Computed values

According to r²SCAN, NbCoCu4 [F-43m] has a V/N of 12.3 Å^3/atom. At the LDA level, kawazulite (Bi2Te2Se) shows a V/N of 31.2 Å^3/atom. According to r²SCAN, La2SeO5 [Aem2] has a V/N of 16.8 Å^3/atom. At the LDA level, β-PbO2 [P42/mnm] (+1.5% uniaxial strain along [100]) (remark: doubtful: the cells may differ in a second way, such as a distortion that only some of them made, so their differences needn't come from the stated change) shows a V/N of 14.0 Å^3/atom. Experiment gives unstrained PbO2 (P42/mnm) a volume of 13.88 Å³/atom (diffraction). At the r²SCAN level, Mg4HgSeTe4 [Imm2] shows a V/N of 32.7 Å^3/atom. At the PET-MAD-S 1.6 (machine-learned potential) level, LaLuAg2Cu2Zn6 [Imm2] shows a V/N of 17.0 Å^3/atom. According to PET-MAD-S 1.6 (machine-learned potential), HfZrO4 [Cmmm] (+1.5% (100) biaxial strain) has a V/N of 13.0 Å^3/atom. According to HSE06+D3(BJ), WReS3Te [P3m1] has a V/N of 17.8 Å^3/atom. According to HSE06, SrOs2O6 [P-31m] has a V/N of 14.0 Å^3/atom. According to LDA, L21 MnPd2In (-0.75% (001) biaxial strain) has a V/N of 15.1 Å^3/atom. At the r²SCAN level, KLaTl2I6 [R3] shows a V/N of 49.4 Å^3/atom. At the r²SCAN level, BaMgC4 [Cmmm] shows a V/N of 19.7 Å^3/atom. According to SevenNet-l3i5 (machine-learned potential), Ti3W5 [C2] has a V/N of 16.0 Å^3/atom. According to SCAN+rVV10, Ga2AlPAs2 [I-4m2] has a V/N of 21.8 Å^3/atom. At the MACE-MPA-0 (machine-learned potential) level, BaIrNiGa [R3m] shows a V/N of 22.8 Å^3/atom. At the BLYP level, VCo [Pm-3m] shows a V/N of 12.6 Å^3/atom. According to PBEsol, HfCuAg3Zn [R3m] has a V/N of 16.5 Å^3/atom. At the r²SCAN+D3(BJ) level, InGa3NAs3 [Pm] (+2% (010) biaxial strain) shows a V/N of 20.9 Å^3/atom. According to PET-OMat-S (machine-learned potential), Cd5Hg2S6Se [Imm2] (+1% [100] uniaxial strain) has a V/N of 27.0 Å^3/atom. According to PBEsol, Pd2CuSn4 [R-3m] (at 3 GPa) has a V/N of 19.9 Å^3/atom. According to SCAN0, BeZnSi2Bi4 [I-4] has a V/N of 27.9 Å^3/atom. At the r²SCAN level, VRu2Zn [P4/mmm] (at 4 GPa) shows a V/N of 13.1 Å^3/atom. According to HSE06, Au4Al3 [I4/mmm] has a V/N of 16.4 Å^3/atom. According to PBEsol, RbGaH4 [F-43m] (-0.5% biaxial strain in the (111) plane) has a V/N of 16.9 Å^3/atom. According to BEEF-vdW, ScInSb2Te6 [R3m] has a V/N of 33.9 Å^3/atom. According to r²SCAN, TaVN2 [P321] has a V/N of 10.4 Å^3/atom. According to MACE-MPA-0 (machine-learned potential), Sr2AgO4 [I4/mmm] has a V/N of 15.1 Å^3/atom. At the PET-MAD-S 1.6 (machine-learned potential) level, Pb4Se3Te [Pmmm] shows a V/N of 31.1 Å^3/atom. According to PET-OMat-S (machine-learned potential), PdB3 [P-6m2] has a V/N of 8.7 Å^3/atom. At the r²SCAN level, NaKH2 [R3m] shows a V/N of 18.2 Å^3/atom. According to PBEsol, Be5STe4 [Imm2] has a V/N of 20.3 Å^3/atom. At the MACE-MPA-0 (machine-learned potential) level, Sr3ZnO4 [Cmmm] shows a V/N of 16.1 Å^3/atom.